According to DFT-HSE06, tetragonal CuAlTiSe4 [#82] has a strong-absorption edge at α = 10 × 10⁴ cm⁻¹ of 2.458 eV, a reflectivity at 589 nm of 27.03 %, a n(589 nm) of 3.166, an extinction coefficient at 589 nm of 0.001, a n(193 nm) of 2.228 and an extinction coefficient at 193 nm of 1.571.

According to MACE-MPA-0 (machine-learned potential), hexagonal Mn4GaC2As [#187] (pressure: 4.5 GPa) has an atomic volume of 10.5 A^3/atom.

According to SevenNet-0 (machine-learned potential), monoclinic Sr2Nb2O7 [#12] (remark: without LO-TO splitting) has an ω_max(Γ) of 820 cm-1. In experiments on Sr2Nb2O7 (Cmc21), the highest zone-centre phonon is 864.9 cm⁻¹ (300 K, Raman scattering).

According to DFT-PBEsol, tetragonal Cd2SiTe4 [#121] has a lowest zone-center optical phonon frequency (negative if imaginary) of 43.41 cm-1, a mean clamped-ion dielectric constant of 8.825 and a long-wavelength index of refraction (isotropic average) of 2.971.

According to HSEsol, RbAlSbH [P63mc] has an atomic volume of 26.8 A^3/atom.

At the GFN1-xTB (tight binding) level, tetragonal Pb3CdSe4 [#139] (pressure: 2 GPa) shows an atomic volume of 25.2 A^3/atom.

According to PET-OMat-S (machine-learned potential), rhombohedral SnSi8C [#160] has a lowest zone-center optical phonon frequency (negative if imaginary) of 28.27 cm-1.

At the PET-MAD-S 1.6 (machine-learned potential) level, tetragonal ZrTiSn2Se2 [#99] shows a lowest zone-center optical phonon frequency (negative if imaginary) of 65.99 cm-1.